Calculated properties

1. monoclinic niobium tin platinum telluride (NbSn2PtTe8) (P2/m, monoclinic): SCAN+rVV10 ΔHf -0.21 eV/atom
2. LaPdGe2 (Cmcm): optB88-vdW (remark: doubtful: it includes the strain energy of another functional's geometry) ΔHf -0.83 eV/atom
3. tetragonal strontium calcium zinc chloride (SrCaZn2Cl8) (I-4, tetragonal): SevenNet-0 (machine-learned potential) ΔHf -1.86 eV/atom
4. orthorhombic Ag3BrI2 (Imm2, orthorhombic): DFT-PBEsol ΔHf -0.36 eV/atom
5. cubic Nb-W-Mo compound Nb2WMo (Fm-3m, cubic): DFT (LDA) (remark: doubtful: it includes the strain energy of another functional's geometry) ΔHf -0.07 eV/atom
6. trigonal hafnium titanium carbide (HfTi3C2) (P-3m1, trigonal): DFT-HSE06 ΔHf -0.73 eV/atom
7. rhombohedral rubidium hafnium chloride (Rb2HfCl6) (R-3, rhombohedral): DFT-HSE06 (remark: doubtful: it includes the strain energy of another functional's geometry) ΔHf -2.12 eV/atom
8. triclinic Ga3InB4As6Sb2 (P1, triclinic): r²SCAN+D3(BJ) (remark: doubtful: it includes the strain energy of another functional's geometry) ΔHf 0.02 eV/atom
9. rhombohedral Fe-Co-Al compound Fe4CoAl2 (R-3m, rhombohedral): DFT-PBEsol ΔHf -0.26 eV/atom
10. YNiAl5 (P4/mmm): DFT (LDA) ΔHf -0.50 eV/atom
11. tetragonal calcium zinc nitride (Ca2ZnN2) (I4/mmm, tetragonal): SevenNet-l3i5 (machine-learned potential) ΔHf -0.74 eV/atom [measured: formation enthalpy -378.9 kJ/mol (powder, high-temperature oxide melt drop solution calorimetry)]
12. MgSc2Au (P4/mmm): vdW-DF-C09 ΔHf -0.44 eV/atom
13. tetragonal Zr-Nb-Cu compound Zr3NbCu2 (P4/mmm, tetragonal): PET-MAD-S 1.6 (machine-learned potential) ΔHf -0.05 eV/atom
14. tetragonal Ba-Mg-Al compound BaMg6Al2 (P4/mmm, tetragonal): BLYP ΔHf -0.17 eV/atom
15. tetragonal Zr4GeSi (P4/mcc, tetragonal): DFT-PBEsol ΔHf -0.83 eV/atom
16. tetragonal Ti-Ir-Pt compound Ti3Ir2Pt (P4/mmm, tetragonal): DFT-PBEsol ΔHf -0.87 eV/atom
17. CoSb2F12 (P-1): rVV10 ΔHf -2.21 eV/atom
18. tetragonal Y-Sc-Zn-In compound YScZnIn (P42/mmc, tetragonal): PBEsol+SOC (remark: doubtful: it includes the strain energy of another functional's geometry) ΔHf -0.41 eV/atom
19. cubic SnSi5N8 (F-43m, cubic): DFT-HSE06 ΔHf -0.75 eV/atom
20. tetragonal Hf-Ta-Ru compound Hf2TaRu (P4/mmm, tetragonal): MS1 (remark: doubtful: it includes the strain energy of another functional's geometry) ΔHf -0.35 eV/atom
21. monoclinic La-Pd-Pt-Al compound La2Pd5Pt3Al6 (Pm, monoclinic): AM05 (remark: doubtful: it includes the strain energy of another functional's geometry) ΔHf -0.90 eV/atom
22. Bi2Se3O10 (C2/c): DFT-r2SCAN ΔHf -1.01 eV/atom
23. tetragonal Ta-Nb-W-Mo compound TaNbW4Mo10 (P4/mmm, tetragonal): AM05 (remark: doubtful: it includes the strain energy of another functional's geometry) ΔHf -0.06 eV/atom
24. monoclinic Ge7Si3C6 (Cm, monoclinic): DFT (LDA) (remark: doubtful: it includes the strain energy of another functional's geometry) ΔHf 0.57 eV/atom